DFT-PBE run on Bi5La3Ti (No. 193) finished: ΔH_f = -0.8 eV per atom
r2SCAN+U run on Fe4Na5O9 (No. 164) (remark: the magnetic order is undecided) finished: net magnetization = 0.6 Bohr magnetons per atom
vdW-DF-cx run on AuITe (No. 14) finished: D_calc = 7.74 g/cm^3
r2SCAN+U run on AlCoGdLaO6 (No. 7) finished: ΔH_f = -3.1 eV per atom
DFT-r2SCAN run on Cl6LaY (No. 147) finished: ΔH_f = -2.7 eV per atom
DFT-HSE06 run on Cs2TlGaCl6 (Fm-3m) finished: theoretical E_g (direct) = 3.96 eV
DFT-HSE06 run on P2PoRa2S5 (No. 2) finished: theoretical E_g = 2.2 eV
r2SCAN+rVV10 run on hexagonal O8U3 finished: maximum local moment m_max = 0.61 μB, magnetization = 0.00 T, absolute value of the spin polarization at E_F = 0.0 %, E(lowest non-FM order) − E(FM) = -4 meV per magnetic atom
r2SCAN+U run on CoF4Na (No. 43) finished: net magnetization = 0.0 Bohr magnetons per atom
DFT-r2SCAN run on Be2F6Sr (No. 3) finished: net magnetization = 0.0 Bohr magnetons per atom
r2SCAN+U+rVV10 run on FI6Li4V (No. 8) finished: theoretical E_g = 1.0 eV
DFT-HSE06 run on AlEu2O6Si (No. 123) finished: maximum local moment m_max = 6.42 μB, magnetization = 1.50 T, E(lowest non-FM order) − E(FM) = 15 meV per magnetic atom
DFT-PBE run on Mg4P6Rh7 (No. 229) finished: atomic volume = 14 A^3/atom; vs measured: volume = 14.18 Å³/atom (diffraction)
diffusion Monte Carlo on cohesion (with LDA's fixed nodes, against r2SCAN) run on wurtzite AlN (P63mc) finished: DMC correction to E_coh = -0.01 eV per atom
DFT-r2SCAN run on Re2Sc (No. 227) finished: net magnetization = 0.0 Bohr magnetons per atom
r2SCAN+rVV10 run on Lu2MnSe4 (Fd-3m) finished: atomic volume = 26 A^3/atom
r2SCAN+U run on KO2V (No. 61) (remark: the magnetic order is undecided) finished: net magnetization = 0.5 Bohr magnetons per atom
DFT-PBE run on H5B7O8 (C2) finished: atomic volume = 21 A^3/atom
DFT-HSE06 run on As2TeSe2 (R3m) finished: theoretical E_g (direct) = 0.93 eV, theoretical E_g^SOC = 0.72 eV; vs measured: As2TeSe2 (amorphous): optical gap = 1.01 eV (optical absorption edge)
DFT-r2SCAN run on AlPtRhSiU (No. 129) finished: theoretical E_g = 0.0 eV
DFT-HSE06 run on AuNa5Sb2 (No. 166) finished: theoretical E_g (direct) = 1.31 eV
GW (G₀W₀@HSE06) run on AsCaRb (No. 129), start: HSE06 finished: theoretical E_g = 2.7 eV
DFT-r2SCAN run on LiNa2NbO4 (No. 4) finished: ΔH_f = -2.5 eV per atom
PBEsol+DMFT at 600 K with J = 1.15 eV and a fixed double counting run on CaCu5-type Co5Th, j: 1.15, double counting: fixed, kelvin: 600 finished: magnetic-ion character at the poorer band edge in DMFT, set to 0 if gapless or if a wide band determines the gap = 0.0 %